DFT-PBE run on Cs2MnSnTe4 [Fddd], +3.6% uniaxial strain along [010], other dimensions held finished: mean distance to the nearest neighbour = 3.087 Å, shortest distance from Cs to its first shell of neighbours = 4.009 Å, longest distance from Cs to its first shell of neighbours = 4.265 Å
LAK run on Hf2VN3 [P-3m1, no. 164], +2.4% biaxial strain parallel to (11-20), zero out-of-plane strain finished: density of states within about 0.4 eV of the Fermi level = 0.421 states/eV per atom
LAK run on Ti3Co3Ge2Si [P-62m, no. 189] (remark: doubtful: it includes the strain energy of another functional's geometry) finished: energy of formation = -0.47 eV per atom
DFT-PBE run on HgCdSe2 [P3m1, no. 156] finished: volume = 30.2 Å³ per atom
MACE-MPA-0 (machine-learned potential) run on Ga2AlPAs2 [P3m1] finished: volume = 22.6 Å³ per atom
RPBE+U run on NiO8Cl2, two-dimensional (2D) nanosheet, +1% in-plane biaxial strain finished: electron affinity = 4.51 eV
DFT (LDA) run on SnSi4C5 [I-4m2], -0.75% biaxial strain in the (001) plane finished: computed smallest direct gap = 1.211 eV
DFT-PBE run on Y2Al5BN8 [P3m1, no. 156], at a pressure of 6 GPa finished: lattice constant a = 3.198 Å, lattice constant c = 20.66 Å, density = 3.953 g/cm³, mean distance to the nearest neighbour = 1.867 Å, shortest distance from Y to its first shell of neighbours = 2.100 Å, longest distance from Y to its first shell of neighbours = 2.314 Å
PBE0@PBE run on CsAsF6 [R-3, no. 148], same cell size and shape as RbAsF6 finished: computed smallest direct gap = 9.433 eV
LDA+U run on SbNbC2, sheet (remark: doubtful) finished: ionization potential = 6.11 eV
DFT-PBEsol run on VO2 [Fm-3m, no. 225] (remark: without LO-TO splitting) finished: top optical phonon = 572 cm⁻¹ [measured: VO2 (low-temperature phase, P21/c): highest zone-centre phonon = 710 cm⁻¹ (infrared-active, E perpendicular to a_m, infrared spectroscopy)]
DFT-PBEsol run on Au3CuSn4 [P2/m, no. 10], uniaxial ε_[001] = +3%, ε⊥ = 0 finished: density of states within about 0.2 eV of the Fermi level = 0.343 states/eV per atom, energy relative to the unstrained cell = 5.884 meV/atom, uniaxial stress, positive in tension = 3.061 GPa
DFT-PBEsol run on TiTaWCo9 [P4mm, no. 99] finished: density = 11.64 g/cm³, mean distance to the nearest neighbour = 2.488 Å, lattice constant a = 3.556 Å, lattice constant c = 10.64 Å, mean distance from the W site to its 12 nearest neighbours = 2.498 Å
PBEsol+D3 run on SrPbPI, two-dimensional (2D) nanosheet finished: lowest optical phonon at the zone centre (negative if imaginary) = 50.63 cm⁻¹
DFT-PBE run on TiO2 [P6_222, no. 180] finished: static permittivity = 8.5 [measured: TiO2 (phase not stated): static permittivity = 85 (ceramic, 298 K)]
PBE0 run on Sr2NiMoO6 [I4/m, no. 87] (remark: not the ground state) finished: largest spin moment on one atom = 1.728 μB [measured: ordered moment = 1.88 μB (for Ni, at 20 K, by neutron diffraction, on a powder)]
DFT-PBE run on MnSO4 [Cmcm], +0.75% biaxial strain in the (100) plane finished: net moment = 0.83 μB per atom
DFT-HSE06 run on HfS2, sheet finished: computed band gap = 2.15 eV
DFT-r2SCAN run on Ni4TiZrSi4 [Cmmm, no. 65] (remark: doubtful: it includes the strain energy of another functional's geometry) finished: energy of formation = -0.74 eV per atom
MACE-MPA-0 (machine-learned potential) run on Au2CuInSn4 [P2/m, no. 10] finished: energy of formation = -0.07 eV per atom
PET-OMat-S (machine-learned potential) run on AuCuSn2 [Pmma, no. 51], sheared by +1.5% between the [100] and [001] axes finished: energy relative to the unstrained cell = 0.396 meV/atom, shear stress = 0.373 GPa
PET-MAD-S 1.6+D3(BJ) (machine-learned potential) run on Mg4SiGe [P4/mmm], +3% uniaxial strain along [100], other dimensions held finished: lowest optical phonon at the zone centre (negative if imaginary) = 140.2 cm⁻¹
DFT-PBE run on AlGaN2 [P3m1, no. 156] finished: lattice constant a = 3.172 Å, lattice constant c = 5.143 Å, density = 4.621 g/cm³, mean distance to the nearest neighbour = 1.922 Å
AM05 run on BaAg2ZrTe4 [Cmm2] (remark: doubtful: it includes the strain energy of another functional's geometry) finished: energy of formation = -0.68 eV per atom